First-principles data

Q: What does GGA-PBEsol give for monoclinic YScGa$_{2}$O$_{6}$ in #14 (biaxially strained by -3% in the (001) plane)?
A: The volume is 11 Å3/atom.

Q: What does PET-MAD-S 1.6 (machine-learned potential) give for monoclinic GaSc$_{2}$AlB$_{2}$N$_{6}$ in #8 (ε_[100] = +2%, uniaxial)?
A: The volume is 10 Å3/atom.

Q: What does DFT-LDA give for InGaS2 in R3m (-2% biaxial strain in the (0001) plane)?
A: The volume is 22 Å3/atom.

Q: What does GGA-PBE give for H2PbMoO6 in R-3?
A: The volume is 10 Å3/atom.

Q: What does GGA-PBEsol give for MgZnHg6SeSTe6 in R3m ((0001) biaxial strain, ε = -1.5%)?
A: The volume is 31 Å3/atom.

Q: What does PET-MAD-S 1.6 (machine-learned potential) give for tetragonal PbSn$_{4}$Se$_{5}$ in #139 (biaxially strained by -1.2% in the (001) plane)?
A: The volume is 27 Å3/atom.

Q: What does r²SCAN give for CaLaAuSi3 in Amm2 ((001) biaxial strain, ε = -1.5%)?
A: The volume is 22 Å3/atom.

Task: estimate the CHGNet 0.3.0 (machine-learned potential) result for tetragonal HfO$_{2}$ in #137 (biaxially strained by -1% in the (001) plane).
Answer: volume 11 Å3/atom
In experiments on unstrained HfO2 (P21/c), the volume is 11.53 Å³/atom (diffraction).